Cd2AsCl in No. 156, -2.4% biaxial strain parallel to (0001) by PBE => V/N 30 Å^3/atom
Sn7C in No. 215 by PBE => a 6.270 angstrom, theoretical density 5.680 g cm⁻³, average nearest-neighbor distance 2.529 angstrom, minimum first-shell distance around C 2.326 angstrom, maximum first-shell bond length around carbon 2.326 angstrom
Pb2Si3C2Ge3 in No. 160 by LDA => density of states within about 0.2 eV of the Fermi energy 0.208 states/eV per atom
kyawthuite (bismuth antimonate) in No. 15 by PBEsol+D3(BJ) => electron effective mass m* 0.71 m_0
Ba2Mn2OSe2F2 in I4/mmm, spins ferromagnetic by PBE => highest spin magnetic moment among all atomic sites 4.582 μ_B
TiSi2O6 in No. 21, -0.8% uniaxial deformation along [010] by LDA => E(ε) − E(0) 0.244 meV atom⁻¹, uniaxial stress (tension positive) -0.620 GPa
Zr3SiO8 in No. 10 by PBEsol => formation energy -3.2 eV atom⁻¹
alpha-lithium iodate, +3% [0001] uniaxial strain, lateral dimensions fixed by PBEsol (remark: without LO-TO splitting) => highest optical phonon frequency at Γ 777 1/cm [lab value: unstrained LiIO3 (P63): highest zone-centre phonon = 848 cm⁻¹ (single crystal, E1 polar mode, Raman)]
Mn2NiMgAl4 in No. 47 by LDA => magnetization M 0.6 Bohr magnetons per atom
InGa3Se3S in No. 156, +4.5% uniaxial deformation along [1-100] by PET-MAD-S 1.6+D3(BJ) (machine-learned potential) (remark: without LO-TO splitting) => highest optical phonon frequency at Γ 303 1/cm
WVSe2Te2 in No. 187, lattice parameters set to WMoSe2Te2 values by rev-vdW-DF2 => magnetization M 0.1 Bohr magnetons per atom
Ge in Ia-3 by PET-OMAD-S (machine-learned potential) (remark: without LO-TO splitting) => highest optical phonon frequency at Γ 250 1/cm [lab value: Ge (diamond, Fd-3m): highest zone-centre phonon = 300.7 cm⁻¹ (single crystal, 298 K, Raman scattering)]
Mg2ScTaO6 in No. 25 by PBE => theoretical density 4.361 g cm⁻³, average nearest-neighbor distance 1.927 angstrom, a 3.735 angstrom, b 7.728 angstrom, c-axis lattice parameter 4.888 angstrom, average nearest-neighbor distance at the 6-coordinate Mg site 2.322 angstrom
hexagonal Li3P in P63/mmc, +0.5% biaxial strain in the (11-20) plane by PBE => V/N 15 Å^3/atom [lab value: unstrained Li3P (P63/mmc): volume = 14.63 Å³/atom (167 K, diffraction)]
cubic perovskite lead titanium oxide, Pmmm initial structure by WC (remark: doubtful: it includes the strain energy of another functional's geometry) => total energy with respect to the Pm-3m structure -0.01 meV atom⁻¹
Sn5CdO6 in No. 6, lattice parameters set to Sn5ZnO6 values by r2SCAN+D3(BJ) => average nearest-neighbor distance 2.159 angstrom, average nearest-neighbor distance at the 4-coordinate Cd site 2.273 angstrom